Calculated properties

Q: What does LDA give for ordered Ta₀.₅Nb₀.₅WS₄ (#25)?
A: The V/N is 17.5 Å3/atom.

Task: estimate the LDA result for Cs₂In₂Br₃F₃ (#160).
Answer: V/N 25.9 Å3/atom

Task: estimate the PBE result for MgCdZn₄O₆ (#156).
Answer: V/N 13.1 Å3/atom

Task: estimate the r2SCAN result for B2 ZnY (#221).
Answer: V/N 22.7 Å3/atom
When ZnY (Pm-3m) is measured, the volume is 22.90 Å³/atom (diffraction).

Task: estimate the PBEsol result for strontium chloride (SrCl₂) (#136) (remark: doubtful: two programs disagree under PBEsol).
Answer: V/N 32.6 Å3/atom
In the lab, SrCl2 (Fm-3m) shows a volume of 28.23 Å³/atom (diffraction).

Q: What does r2SCAN give for InNbO4 (P2/c)?
A: The V/N is 12.1 Å3/atom.
As measured, InNbO4 (P2/c) has a volume of 11.96 Å³/atom (diffraction).

Task: estimate the PBE result for ordered Cd₀.₅Zn₀.₅S₀.₅Se₀.₅ (#25) (+0.8% uniaxial strain along [001]).
Answer: V/N 24.8 Å3/atom

Task: estimate the PBE result for Eu₃PBi (#187).
Answer: V/N 39.6 Å3/atom

Q: What does PBE give for NbMoN₂ (#194) (+1.6% uniaxial strain along [0001])?
A: The V/N is 10.6 Å3/atom.

Task: estimate the PBEsol result for ordered Ga₀.₅In₀.₅N (#123) (at 3 GPa).
Answer: V/N 11.2 Å3/atom

Q: What does SevenNet-l3i5 (machine-learned potential) give for KAgIn₂Se₄ (#82) (at 8 GPa)?
A: The V/N is 23.9 Å3/atom.

Task: estimate the PBE+D3(BJ) result for PbZnO₂ (#129) (+2% biaxial strain in the (001) plane).
Answer: V/N 18.4 Å3/atom

Q: What does RPBE give for ordered KTa₀.₅Nb₀.₅O₃ (#160)?
A: The V/N is 13.6 Å3/atom.

Task: estimate the CHGNet 0.3.0+D3(BJ) (machine-learned potential) result for Hf₂TiVO₈ (#8) (-0.75% uniaxial strain along [001]).
Answer: V/N 13.2 Å3/atom

Q: What does PBE give for Pb₃Ge₅ (#156)?
A: The V/N is 30.1 Å3/atom.

Q: What does CHGNet 0.3.0 (machine-learned potential) give for 14H-SiC (P3m1)?
A: The V/N is 10.5 Å3/atom.
In the lab, SiC (P3m1) shows a volume of 10.35 Å³/atom (diffraction).

Q: What does LAK give for zinc-blende aluminum phosphide (#216) (+3% uniaxial strain along [001])?
A: The V/N is 21.0 Å3/atom.

Q: What does PBE give for K6ZnTe4 (P63mc) (-1% biaxial strain in the (0001) plane)?
A: The V/N is 39.9 Å3/atom.

Q: What does LDA give for Mo4SSe6Te (Pm) (+3% uniaxial strain along [010])?
A: The V/N is 20.2 Å3/atom.

Task: estimate the GFN1-xTB (tight binding) result for Ga6AlN7 (C2/m) (remark: doubtful: it relaxed to a cell whose proportions differ from the given one's by over 8%).
Answer: V/N 11.4 Å3/atom

Q: What does PET-OMat-S (machine-learned potential) give for ordered Ge₀.₅Sn₂.₅N₄ (#82)?
A: The V/N is 14.7 Å3/atom.

Task: estimate the PBE result for Ho2Cr12As7 (Pm).
Answer: V/N 15.2 Å3/atom

Q: What does Tersoff (force field) give for CSi7 (Pm)?
A: The V/N is 17.0 Å3/atom.

Task: estimate the PBEsol result for AgAu₆Sn₅ (#156).
Answer: V/N 21.1 Å3/atom